Calculations on a 2D slab of Sc2Te3 with DFT-PBE yield a calculated smallest direct gap of 1.021 eV.

With DFT (LDA), we obtain for ordered WS1.75Te0.25 (P3m1) (-3% uniaxial strain along [11-20]) a calculated smallest direct gap of 1.119 eV.

With DFT-PBE, we obtain for Sn3STe2 (P-3m1) (on the lattice of Pb3STe2) (remark: doubtful: the gap is so narrow that the bands may be crossed or inverted) a calculated smallest direct gap of 0.124 eV.

With GW (G₀W₀@PBE), we obtain for 3R-MoSe2 (R3m) (-3% biaxial strain in the (0001) plane, other dimensions held) a calculated smallest direct gap of 1.852 eV. Measurements on unstrained MoSe2 (P63/mmc) find a smallest direct gap of 1.57 eV (300 K, A exciton transition energy, exciton binding not added).

Calculations on β-Si3N4 (P63/m) (started as P63) with DFT-HSE06 yield a calculated smallest direct gap of 5.928 eV. As measured, Si3N4 (cubic spinel, Fd-3m) has a band gap of 4.8 eV (powder, soft X-ray absorption and emission spectroscopy).

With HSEsol, we obtain for CdSn5S6 (Pm) (-1.5% biaxial strain in the (010) plane) a calculated smallest direct gap of 1.174 eV.

Calculations on In2Ga3AlN6 (Cm) (-3% biaxial strain in the (001) plane) with DFT (LDA) yield a calculated smallest direct gap of 1.066 eV.

With HSE06@PBE, we obtain for K2PdO2 (Immm) a calculated smallest direct gap of 3.328 eV.

Calculations on Sr3CaSe4 (Cmmm) (-1.6% biaxial strain in the (001) plane) with PW91 yield a calculated smallest direct gap of 2.357 eV.

Calculations on LaLuAl2O6 (I-42m) (-2% uniaxial strain along [110]) with DFT-PBEsol yield a calculated smallest direct gap of 3.681 eV.

With DFT-PBE, we obtain for ordered Hf0.25Zr0.75S2 (P-4m2) a calculated smallest direct gap of 0.869 eV.

With PBE+D4, we obtain for a sheet of AlPN2 (-0.8% biaxial strain in its plane) a calculated smallest direct gap of 2.452 eV.

With PBE+SOC, we obtain for YGa2Al3N6 (P3m1) a calculated smallest direct gap of 2.404 eV.

Calculations on ordered HfS1.75Se0.25 (R3m) with BLYP yield a calculated smallest direct gap of 0.630 eV.

Calculations on InGaO3 (R3c) with PBE0 yield a calculated smallest direct gap of 3.839 eV. As measured, InGaO3 (β-Ga2O3 type, C2/m) has a band gap of 3.3 eV (approximate).

Calculations on ordered In0.4Al0.6As (C2) (-2% biaxial strain in the (001) plane) with DFT-PBE yield a calculated smallest direct gap of 0.877 eV.

Calculations on ordered Ge0.25Si0.75 (C2/m) (+1.5% uniaxial strain along [100]) with WC yield a calculated smallest direct gap of 0.699 eV.

Calculations on ordered Zr0.25Ti0.75O2 (Cm) (+1.6% biaxial strain in the (100) plane) with DFT (LDA) yield a calculated smallest direct gap of 2.969 eV.

With HSE06@PBE, we obtain for paraelectric LiNbO3 (R-3c) a calculated smallest direct gap of 4.532 eV. In experiments on LiNbO3 (R3c), the smallest direct gap is 4.12 eV (optical absorption).

With DFT (LDA), we obtain for ordered Ga0.8Al0.2As (I-4m2) (on the lattice of Ga4AlP5) a calculated smallest direct gap of 1.155 eV. In experiments on Ga0.8Al0.2As (alloy, F-43m), the band gap is 1.76 eV (film, low temperature, -400 mV bias, photocurrent onset).

Calculations on tetragonal perovskite SrZrO3 with DFT-PBEsol yield a calculated smallest direct gap of 3.732 eV.

Calculations on InGaAlSb3 (Imm2) with HSE06@PBE yield a calculated smallest direct gap of 0.838 eV.

Calculations on K2ZnZrO4 (F-43m) with DFT-PBE yield a calculated smallest direct gap of 2.110 eV.

Calculations on SnPtS2Se2 (P2/m) with DFT-HSE06 yield a calculated smallest direct gap of 1.158 eV.

With DFT-PBE, we obtain for InGa2N3 (Cmc21) a calculated smallest direct gap of 1.125 eV.

With DFT-PBE, we obtain for ordered Sc0.8In0.2N (R-3m) (+0.75% biaxial strain in the (10-10) plane) a calculated smallest direct gap of 1.379 eV.

Calculations on BaPbTi2O6 (P4/mmm) with HSE03 yield a calculated smallest direct gap of 2.960 eV.

With HSE06@PBE, we obtain for ordered CdGe0.5Si0.5N2 (P2_1) a calculated smallest direct gap of 2.892 eV.

With PBE+D3(BJ), we obtain for AsNbO4 (Pmn2_1) a calculated smallest direct gap of 2.645 eV.

With HSE06+D3(BJ), we obtain for a 2D slab of As2Se3 a calculated smallest direct gap of 1.345 eV.

Calculations on SnC (P6_3mc) with HSE06@PBE yield a calculated smallest direct gap of 1.451 eV.

With optB88-vdW, we obtain for ordered In1.5Ga0.5O3 (R3) a calculated smallest direct gap of 1.322 eV.